Compound, Space group, System, Method, Remark, Result, measured
Te₃Zr, No. 11, -, r2SCAN+rVV10, -, volume 29.5 Å³ per atom, "volume = 28.95 Å³/atom (293 K, diffraction)"
Ca4Tm9H4O8F15, P63mc, -, r2SCAN meta-GGA, -, energy of formation -3.78 eV per atom, -
Cl₂NiPtS₂, No. 164, temperature: 300, Boltzmann equation in r2SCAN+rVV10, without scattering by spins, mean lattice thermal conductivity at 300 K by the Boltzmann equation in r2SCAN 26.56 W/(m K); lattice thermal conductivity in its worst direction at 300 K by the Boltzmann equation in r2SCAN 0.68 W/(m K); ratio of the lattice thermal conductivity in r2SCAN with dispersion forces at 300 K in the best direction to that in the worst 58.3, -
NiO₆Ta₂, No. 150, -, r2SCAN+U, -, net moment 0.00 μB per atom, -
Dy9H11S8, R-3m, -, "r2SCAN+rVV10 with independent particles and HSE06's gap, where absorption reaches 1 per μm", -, photon energy at which absorption reaches 1 per μm 2.82 eV, -
Ag₅Al₂Ni, No. 123, -, r2SCAN meta-GGA, -, computed band gap 0.00 eV, -
Ag₂Na₄O, No. 139, (112) surface plane, r2SCAN meta-GGA, -, surface energy 0.33 J/m², -
BSc₂SeSi, No. 187, -, r2SCAN meta-GGA, -, shear modulus 91 GPa; Young's modulus 219 GPa, -
Ge2SeCl2, R3m, -, r2SCAN+D4, -, volume 26.5 Å³ per atom, -
ordered Mg₀.₂₅Cd₀.₇₅Au, No. 229, -, r2SCAN meta-GGA, -, computed band gap 0.00 eV, -
In₂S, No. 164, (0001) surface plane, r2SCAN meta-GGA, -, surface energy 0.23 J/m², -
Al₂P₂PbS₈Te₂, No. 1, -, r2SCAN+rVV10, -, density 3.30 g/cm³; cohesive energy 3.67 eV/atom, -
Cd₂In₂Pd₅, No. 139, (112) surface plane, r2SCAN meta-GGA, -, work function 4.49 eV, -
BiLiO₂, No. 31, (010) surface plane, r2SCAN meta-GGA, -, surface energy 0.07 J/m², -
B₄Rh₅Sr₂, No. 69, -, r2SCAN meta-GGA, -, volume 14.3 Å³ per atom, volume = 14.64 Å³/atom (diffraction)
LuO₆TaTi, No. 33, -, HSE06 hybrid DFT, -, energy of formation -3.30 eV per atom, -
Ag₂CsI₄Tl, No. 124, -, r2SCAN+rVV10, -, volume 35.6 Å³ per atom, -
LiNbO₃, No. 62, -, HSE06 hybrid DFT, -, computed band gap 3.98 eV, "LiNbO3 (R3c): optical gap = 3.8 eV (single crystal, approximate, absorption edge at 330 nm)"
Fe₂Pd, No. 227, -, G0W0@PBEsol, -, lifetime of electrons at 2 eV by G0W0 from PBEsol 3.1 fs; inelastic mean free path of electrons at 2 eV by G0W0 from PBEsol 0.9 nm; inelastic mean free path of electrons at 5 eV by G0W0 from PBEsol 1.1 nm; lifetime of holes at 2 eV by G0W0 from PBEsol 3.3 fs; inelastic mean free path of holes at 2 eV by G0W0 from PBEsol 0.6 nm; ratio of majority to minority electrons' paths at 2 eV by G0W0 from PBEsol 10.4, -
Ca3Rh5In, P-3m1, (01-11) surface, r2SCAN meta-GGA, -, surface energy 1.41 J/m², -
B₃O₆Y, No. 60, -, HSE06 hybrid DFT, -, computed band gap 7.08 eV, -
AuSr₂Te, No. 63, (111) surface plane, r2SCAN+rVV10, -, work function 2.69 eV, -
Hg₃MoO₄, No. 15, -, HSE06 hybrid DFT, -, computed band gap 1.10 eV, -
LaYCS, R3m, -, HSE06 hybrid DFT, -, volume 21.1 Å³ per atom, -
CoMnNi₂, No. 123, -, G0W0@PBEsol, -, lifetime of electrons at 2 eV by G0W0 from PBEsol 3.2 fs; inelastic mean free path of electrons at 2 eV by G0W0 from PBEsol 1.1 nm; inelastic mean free path of electrons at 5 eV by G0W0 from PBEsol 1.2 nm; lifetime of holes at 2 eV by G0W0 from PBEsol 1.9 fs; inelastic mean free path of holes at 2 eV by G0W0 from PBEsol 0.4 nm; ratio of majority to minority electrons' paths at 2 eV by G0W0 from PBEsol 16.5, -
KO₁₂Sr₃Ta₂Ti₂, No. 115, start: r²SCAN, G0W0@r2SCAN, -, lifetime of electrons at 2 eV by G0W0 1.5 fs; inelastic mean free path of electrons at 2 eV by G0W0 0.3 nm; inelastic mean free path of electrons at 5 eV by G0W0 1.3 nm, -
K3VO4, Pnma, -, r2SCAN+rVV10, -, bulk modulus 41 GPa, -
Ag6GeO4(SeO4), I41/amd, -, r2SCAN+rVV10, -, shear modulus 24 GPa; Young's modulus 65 GPa, -
In4Ge4O13F, F-43m, -, r2SCAN+rVV10, -, density 6.88 g/cm³; energy above competing phases 111 meV/atom; cohesive energy 4.79 eV/atom; states at Fermi level 0.07 per eV per atom, -
PbPt2Al4O11, P63mc, -, r2SCAN meta-GGA, -, energy of formation -2.13 eV per atom, -
Al₆Fe₇Os₂Si₉, No. 2, temperature: 300, "Boltzmann equation in PET-MAD, on a structure that the potential relaxed and DFT didn't", -, share of the heat-carrying phonons' scattering that is by four-phonon collisions at 300 K by the Boltzmann equation in a learned potential 3.0 %; free path beyond which half of the heat is carried at 300 K by the Boltzmann equation in a learned potential 48.1 nm; lattice thermal conductivity along a at 300 K by the Boltzmann equation in a learned potential 7.00 W/(m K); lattice thermal conductivity along b at 300 K by the Boltzmann equation in a learned potential 6.43 W/(m K); lattice thermal conductivity along c at 300 K by the Boltzmann equation in a learned potential 6.36 W/(m K), -
RaPo, Fm-3m, "temperature: 600, carriers: electrons, doping: 19", r2SCAN meta-GGA, -, "ratio of the best axis's peak power factor with electrons at 600 K by AMSET to the worst axis's at that doping 1.0; peak figure of merit with electrons at 600 K for an assumed lattice 0.43; electrons' deformation potential 3.0 eV; electronic permittivity, as AMSET was given it 5.9", -